Compound & Space group & Case & measured & Theory & Result \\
\hline
PbCdGeS4 & I-4 & +2.4% biaxial strain in the (001) plane & - & DFT (PBEsol) & a 6.711 angstrom; lattice parameter c 8.474 angstrom; calculated density 4.529 g/cm3; mean nearest-neighbour distance 2.365 angstrom; shortest Cd–neighbor distance in the first coordination shell 2.525 angstrom; longest center-to-vertex distance in the Cd coordination polyhedron 2.525 angstrom \\
Mg6ZnO7 & R-3m & -1.6% uniaxial strain along [0001] & - & DFT (PBE) & a 3.022 angstrom; lattice parameter c 50.80 angstrom; calculated density 4.007 g/cm3; mean nearest-neighbour distance 2.118 angstrom; shortest Mg–neighbor distance in the first coordination shell 2.104 angstrom; longest center-to-vertex distance in the Mg coordination polyhedron 2.122 angstrom \\
Sr$_{3}$MgPtO$_{6}$ & R$\bar{3}$c & -1.6% [1$\bar{1}$00] uniaxial strain & unstrained Sr3MgPtO6 (K4CdCl6 type, R-3c): a = 9.648, c = 11.117 Å (powder, X-ray Rietveld refinement) & DFT-LDA & a 9.377 angstrom; lattice parameter c 11.05 angstrom; calculated density 6.777 g/cm3; mean nearest-neighbour distance 2.131 angstrom; shortest Mg–neighbor distance in the first coordination shell 2.130 angstrom; longest center-to-vertex distance in the Mg coordination polyhedron 2.141 angstrom \\
CrMnV$_{2}$O$_{8}$ & C2/m & - & - & PBE+U & a 9.953 angstrom; b 8.902 angstrom; lattice parameter c 7.101 angstrom; β (conventional cell) 107.6 ° \\
TiSnS$_{2}$Se$_{2}$ & - & two-dimensional crystal & - & DFT-LDA & a 3.483 angstrom; b 6.318 angstrom; mean nearest-neighbour distance 2.479 angstrom; separation of the outermost nuclei along the surface normal 3.162 angstrom; shortest Se–neighbor distance in the first coordination shell 2.542 angstrom; longest center-to-vertex distance in the Se coordination polyhedron 2.705 angstrom \\
ordered CoGe$_{0.25}$Si$_{0.75}$ & R3 & - & - & r2SCAN meta-GGA & a 6.254 angstrom; lattice parameter c 7.713 angstrom; calculated density 7.486 g/cm3; mean nearest-neighbour distance 2.310 angstrom; shortest Co–neighbor distance in the first coordination shell 2.299 angstrom; longest center-to-vertex distance in the Co coordination polyhedron 2.760 angstrom \\
Sc$_{2}$MnGeTe$_{5}$ & P3m1 & - & - & rev-vdW-DF2 & a 4.120 angstrom; lattice parameter c 16.95 angstrom; calculated density 5.700 g/cm3; mean nearest-neighbour distance 2.881 angstrom \\
NiCu$_{2}$ & I4/mmm & - & - & DFT (PBE) & a 2.538 angstrom; lattice parameter c 10.75 angstrom; calculated density 8.907 g/cm3; mean nearest-neighbour distance 2.518 angstrom; shortest Ni–neighbor distance in the first coordination shell 2.518 angstrom; longest center-to-vertex distance in the Ni coordination polyhedron 2.538 angstrom \\
ordered Hg$_{0.125}$Zn$_{0.875}$Te & Pm & ε$_{biax}$ = -1.5% in the (010) plane & - & r2SCAN meta-GGA & a 7.441 angstrom; b 4.413 angstrom; lattice parameter c 14.26 angstrom; calculated density 6.047 g/cm3; mean nearest-neighbour distance 2.632 angstrom; shortest Zn–neighbor distance in the first coordination shell 2.597 angstrom \\
AgCuAl$_{2}$ & Pmm2 & +4.5% [001] uniaxial strain & - & r2SCAN meta-GGA & a 2.807 angstrom; b 4.182 angstrom; lattice parameter c 5.141 angstrom; calculated density 6.201 g/cm3; mean nearest-neighbour distance 2.657 angstrom; shortest Ag–neighbor distance in the first coordination shell 2.701 angstrom \\
LaZn2 & P6/mmm & - & - & DFT (PBEsol) & a 4.605 angstrom; lattice parameter c 3.506 angstrom; calculated density 6.953 g/cm3; mean nearest-neighbour distance 2.834 angstrom; shortest Zn–neighbor distance in the first coordination shell 2.659 angstrom; longest center-to-vertex distance in the Zn coordination polyhedron 2.659 angstrom \\
NbMoCu$_{6}$ & P$\bar{6}$m2 & at 4 GPa & - & r2SCAN meta-GGA & a 5.340 angstrom; lattice parameter c 4.115 angstrom; calculated density 9.316 g/cm3; mean nearest-neighbour distance 2.554 angstrom; shortest Nb–neighbor distance in the first coordination shell 2.618 angstrom; longest center-to-vertex distance in the Nb coordination polyhedron 2.670 angstrom \\
CdMnSe2 & Cm & - & - & DFT (PBEsol) & a 7.181 angstrom; b 4.210 angstrom; lattice parameter c 7.239 angstrom; calculated density 5.230 g/cm3; mean nearest-neighbour distance 2.519 angstrom; β (conventional cell) 109.3 ° \\
ordered AlSe$_{0.5}$S$_{0.5}$ & R3m & ε$_{biax}$ = -1.2% in the (0001) plane & - & PBE+D3(BJ) & a 3.593 angstrom; lattice parameter c 48.26 angstrom; calculated density 3.047 g/cm3; mean nearest-neighbour distance 2.370 angstrom; shortest Al–neighbor distance in the first coordination shell 2.324 angstrom; longest center-to-vertex distance in the Al coordination polyhedron 2.572 angstrom \\
HfSn$_{3}$O$_{8}$ & Pm & -0.8% [100] uniaxial strain & - & DFT (PBE) & a 5.875 angstrom; b 3.991 angstrom; lattice parameter c 9.535 angstrom; calculated density 4.921 g/cm3; mean nearest-neighbour distance 1.996 angstrom; shortest O–neighbor distance in the first coordination shell 1.929 angstrom \\
Ru2CoNiAl4 & Cmmm & - & - & r2SCAN meta-GGA & a 5.896 angstrom; b 11.48 angstrom; lattice parameter c 2.945 angstrom; calculated density 7.123 g/cm3; mean nearest-neighbour distance 2.516 angstrom; shortest Al–neighbor distance in the first coordination shell 2.504 angstrom \\
Ga$_{2}$AlN$_{3}$ & Imm2 & - & - & r2SCAN meta-GGA & a 3.151 angstrom; b 9.452 angstrom; lattice parameter c 4.451 angstrom; calculated density 5.221 g/cm3; mean nearest-neighbour distance 1.907 angstrom; shortest Al–neighbor distance in the first coordination shell 1.885 angstrom \\
Mo$_{2}$SbS$_{2}$ & P2$_{1}$/m & - & a = 6.509, b = 3.182, c = 9.355 Å (powder X-ray diffraction, on the paper's own axes) & DFT (PBE) & a 6.601 angstrom; b 3.199 angstrom; lattice parameter c 9.524 angstrom; calculated density 6.494 g/cm3; mean nearest-neighbour distance 2.466 angstrom; β (conventional cell) 106.1 ° \\
GeSiCSn & R3m & - & - & rev-vdW-DF2 & a 3.105 angstrom; lattice parameter c 25.41 angstrom; calculated density 5.436 g/cm3; mean nearest-neighbour distance 2.148 angstrom \\
InGa$_{5}$Al$_{2}$N$_{8}$ & I$\bar{4}$m2 & - & - & DFT (PBEsol) & a 6.406 angstrom; lattice parameter c 9.061 angstrom; calculated density 5.623 g/cm3; mean nearest-neighbour distance 1.926 angstrom \\
LiInSeTe & P3m1 & - & - & DFT (PBE) & a 4.116 angstrom; lattice parameter c 6.801 angstrom; calculated density 5.464 g/cm3; mean nearest-neighbour distance 2.879 angstrom \\
InGa$_{2}$As$_{2}$Sb & Imm2 & - & - & DFT (PBEsol) & a 4.190 angstrom; b 12.67 angstrom; lattice parameter c 5.951 angstrom; calculated density 5.530 g/cm3; mean nearest-neighbour distance 2.518 angstrom \\
Ti$_{3}$VO$_{6}$ & Pm & +1% [010] uniaxial strain & - & DFT (PBEsol) & a 4.854 angstrom; b 2.932 angstrom; lattice parameter c 7.604 angstrom; calculated density 4.605 g/cm3; mean nearest-neighbour distance 1.973 angstrom; shortest O–neighbor distance in the first coordination shell 1.919 angstrom \\
PtAu & R$\bar{3}$m & - & - & DFT (PBE) & a 2.856 angstrom; lattice parameter c 14.27 angstrom; calculated density 19.37 g/cm3; mean nearest-neighbour distance 2.856 angstrom; minimum Au–neighbor distance d$_{min}$ 2.856 angstrom \\